Crystal  Symmetry  Case  Functional  Remark  Result  experiment
InGa6As7  R3m, #160  -  r2SCAN meta-GGA  -  hole mass (harmonic mean over directions) 0.143 m_e  -
SbNS2Cl6  Immm, #71  -  r2SCAN meta-GGA  -  calculated band gap 2.12 eV  -
Mg2CuInS4  I-42m, #121  -  SCAN  -  calculated band gap 1.49 eV  -
RbHg2AlTe4  I222  -  r2SCAN meta-GGA  -  transverse speed of sound in a polycrystal 1.213 km/s; elastic Debye temperature 119.2 K  -
CoAgCu3  R3m, #160  -  vdW-DF-C09  -  density of states within about 0.2 eV of the Fermi level 0.597 states/eV per atom; spin polarisation near the Fermi level -49.25 %; largest spin moment on one atom 1.555 μB  -
NaBaHgBi  F-43m  +1% biaxial strain in the (111) plane  DFT (PBEsol)  -  volume 32.7 Å³/atom  -
Hg3SnSe3Te  Amm2  -  WC  -  volume 24.7 Å³/atom  -
ordered CdHf0.5Ti0.5O3  R3, #146  -3% axial strain in the [0001] direction  DFT (PBEsol)  -  energy relative to the unstrained cell 5.297 meV/atom; uniaxial stress, positive in tension -4.333 GPa  -
SrMoFeP2  I-4m2  spins parallel  mBEEF  -  magnetic moment 0.48 μB/atom  -
C9H5F3MoO3  P1  at 2 GPa  optB86b-vdW  doubtful  hole mass (harmonic mean over directions) 7.683 m_e  -
ordered RbCuS0.5Te0.5  Amm2, #38  -  r2SCAN meta-GGA  -  volume 34.4 Å³/atom  -
YBO2Se  Cmc21  -  DFT (PBEsol)  doubtful  hole mass (harmonic mean over directions) 0.670 m_e  -
MgZn4S2Se3  R3m  -  r2SCAN meta-GGA  -  formation energy -1.02 eV/atom  -
Y4AsSb2Se  P2/m, #10  -  MS-PBEl  -  formation energy -1.49 eV/atom  -
ordered In0.875Ga0.125P0.25As0.75  Pmm2, #25  -  r2SCAN meta-GGA  -  lattice constant a 4.244 Å; lattice constant b 8.492 Å; lattice constant c 12.01 Å; density 5.316 g/cm³; mean distance to the nearest neighbour 2.558 Å; shortest distance from As to its first shell of neighbours 2.478 Å  -
Cs2PbHgCl6  P4/mmm  P4/mmm order with 67% unlike pairs  PET-OMat-S (machine-learned potential)  -  energy relative to the Fm-3m order 3.108 meV/atom  -
Pb7S2Se2Te3  C2/m  -  PET-OMat-S (machine-learned potential)  -  volume 31.4 Å³/atom  -
Sb2Te3  R-3m  -1.5% biaxial strain in the (10-10) plane  r2SCAN+D3(BJ)  -  volume 31.2 Å³/atom  -
MnIr3Al2  P-3m1, #164  20 GPa  PBEsol+SOC  -  magnetic moment 0.66 μB/atom  -
TiOsFeAl  F-43m, #216  -  r2SCAN meta-GGA  -  elastic Debye temperature 407.5 K  -
RbNaPo  P4/nmm  -  mBEEF  -  electron effective mass 0.21 m_e  -
CuS  R3m  -  DFT (PBEsol)  -  density of states within about 0.2 eV of the Fermi level 0.773 states/eV per atom  -
C4H6N2O4  P-1, #2  2 GPa  rVV10  doubtful  electron effective mass 4.65 m_e  -
ZnTe  F-43m  -  MACE-MPA-0 (machine-learned potential)  -  volume 29.9 Å³/atom  volume 28.22 Å³/atom (diffraction)